Calculated properties

With r²SCAN, we obtain for YFe2Ge2 [I4/mmm] (remark: doubtful: it relaxed to a cell whose proportions differ from the given one's by over 8%) a magnetic moment of 1.06 μB/atom.

With r²SCAN+D3(BJ), we obtain for Pt3Se4Te2 [Cm] (at 6 GPa) a longest distance from Pt to its first shell of neighbours of 2.621 Å and a change in volume of -8.563 %.

Calculations on O10Sr4Zr3 [I4/mmm, tetragonal] (uniaxial strain ε = -1% along [110]) with r²SCAN yield a lattice constant a of 4.133 Å, a lattice constant c of 29.32 Å, a density of 5.200 g/cm³, a mean distance to the nearest neighbour of 2.208 Å, a shortest distance from Zr to its first shell of neighbours of 2.066 Å and a longest distance from Zr to its first shell of neighbours of 2.105 Å.

Calculations on FeCo4Ni8 [C2/m] (at 4 GPa) with PBEsol yield a magnetic moment of 1.09 μB/atom.

With r²SCAN, we obtain for BaGaMnPd [R3m, rhombohedral] a bulk modulus of 49 GPa.

As measured, HgS (cinnabar, P3121) has a longitudinal speed of sound of 2.4 km/s and a transverse speed of sound of 1.27 km/s. As measured, HgS (phase not stated) has a Debye temperature of 152 K (calorimetric, extrapolated to 0 K). Calculations on wurtzite HgS [P63mc] with PET-OMat-S (machine-learned potential) yield an elastic constant C44 of 14.01 GPa, a Poisson's ratio (Hill average) of 0.356, a longitudinal speed of sound in a polycrystal of 3.163 km/s, a transverse speed of sound in a polycrystal of 1.496 km/s and an elastic Debye temperature of 167.0 K.

Calculations on In2SSnTe2 [P3m1, trigonal] with optPBE-vdW yield a formation energy of -0.36 eV/atom.

With PET-MAD-S 1.6 (machine-learned potential), we obtain for Al7Au2Y3 [R-3m, rhombohedral] a lowest optical phonon at the zone centre (negative if imaginary) of 78.60 cm⁻¹.

Calculations on Cu9InSn2 [P-6m2] with AM05 yield a formation energy of 0.34 eV/atom.

With PBEsol, we obtain for Mg3Pb3Se2Te4 [P3m1, trigonal] an electron effective mass of 0.65 m_e.

Calculations on BaIrO6Sc [P312, trigonal] with revTPSS (remark: doubtful: it includes the strain energy of another functional's geometry) yield a formation energy of -1.85 eV/atom.

With r²SCAN+rVV10, we obtain for a freestanding sheet of S2Se2SnZr (in-plane εxx = εyy = +0.5%) (remark: doubtful) an electron affinity of 6.30 eV.

With AM05, we obtain for Hf3Ga5 [Pmmm] a density of states within about 0.2 eV of the Fermi level of 0.478 states/eV per atom.

Calculations on CsSbTe2 [R3m, rhombohedral] (sheared by +1.2% between the [0001] and [11-20] axes) with r²SCAN yield an energy relative to the unstrained cell of 0.301 meV/atom and a shear stress of 0.201 GPa.

With HSE06, we obtain for AuCd2LaTe4 [P2/m, monoclinic] a density of states within about 0.2 eV of the Fermi level of 0.065 states/eV per atom.

In the lab, unstrained C2Cr3 (Pnma) shows a band gap of 0 eV (metallic, no gap). With HSE06, we obtain for C2Cr3 [Cmcm, orthorhombic] (uniaxial strain ε = +2.4% along [010]) a theoretical band gap of 0.00 eV.

With HSE06+BSE, we obtain for H12N3OPSn6 [R3m, rhombohedral] a binding energy of the lowest direct exciton of 1.054 eV and an energy of the lowest bright exciton of 2.656 eV.

With r²SCAN, we obtain for WGe4C5 [R3m] a formation energy of 0.42 eV/atom.

Calculations on LaAg3Sb2 [P-3m1] with PBEsol yield a formation energy of -0.44 eV/atom.

With PET-OMat-S (machine-learned potential), we obtain for RuCu3Ga5 [I-4m2] a volume of 16.1 Å³/atom.

Calculations on Ag4Li [Immm, orthorhombic] with optB86b-vdW (remark: doubtful: it includes the strain energy of another functional's geometry) yield a formation energy of -0.09 eV/atom.

Calculations on ordered Cd0.2Hg0.4Zn0.4Se [R3m, rhombohedral] (R3m-type order, 0% pairs of dissimilar atoms) with HSE06 yield a theoretical band gap of 0.81 eV.

Experimentally, Te2Ti (P-3m1) has a volume of 26.76 Å³/atom (diffraction). Calculations on Te2Ti [P6_3mc, hexagonal] with r²SCAN+rVV10 yield a volume of 28.0 Å³/atom.

With PBEsol, we obtain for LaMoO4 [I41/a] a volume of 13.9 Å³/atom.